First-principles data

compound  symmetry  case  theory  remark  result  experiment
cubic strontium dichloride  -  -  HSE06@PBE  -  theoretical band gap 6.55 eV  band gap = 7.5 eV
CsGeI3  R3m  -  DFT-r2SCAN  -  lattice constant a 8.460 Å; lattice constant c 10.96 Å  a = 8.358, c = 10.61 Å (293 K, diffraction)
chalcopyrite copper indium selenide(110) surface  I-42d  6.1 Å thick layer  DFT-PBE  -  electron affinity 4.21 eV  CuInSe2 (chalcopyrite, I-42d): electron affinity = 4.7 eV
tungsten chromium rhenium oxide (W2CrReO12)  I4/mmm  -  DFT-PBEsol  doubtful: it includes the strain energy of another functional's geometry  energy of mixing from WReO6 and WCrO6 in the P4/mmm structure -24.85 meV/atom  -
CdI2-type iron diiodide  -  neutral vacancy on the iodine sublattice, supercell size: 24 atoms  rev-vdW-DF2  -  mean outward shift of the defect site's first shell of neighbours 0.713 Å; largest shift of a host atom 0.893 Å  -
Bi2BrCl5  -  two-dimensional (2D) nanosheet  DFT-PBEsol  doubtful  ionization potential 7.60 eV  -
SnSSe  P3m1  two-dimensional (2D) nanosheet, number of layers: 3  r²SCAN+rVV10  doubtful  electron affinity 5.57 eV  -
lanthanum rhodium silicide (LaRhSi3)  I4mm  -  DFT-PBEsol  -  lattice constant a 4.241 Å; lattice constant c 9.786 Å  a = 4.269, c = 9.829 Å (BaNiSn3 type, powder x-ray diffraction)
rutile titanium(IV) oxide  -  nitrogen-for-oxygen substitution, sublattice concentration 1/16  DFT-PBE  -  lattice constant a 4.654 Å; lattice constant c 2.978 Å; mean distance from the doped site to its 3 nearest neighbours 2.011 Å; change in volume per atom 0.689 %  -
cadmium hafnium zirconium oxide (Cd2HfZrO6)  R3  -  MACE-MPA-0 (machine-learned potential)  -  volume 13.3 Å³ per atom  -
silver(I) nitrite  Imm2  two-dimensional (2D) nanosheet, number of layers: 3  rev-vdW-DF2  -  cleavage energy 0.42 J/m²  -
NbPS(001) surface  Immm  6.0 Å thick layer  DFT-r2SCAN  doubtful: it includes the strain energy of another functional's geometry  surface energy 1.46 J/m²  -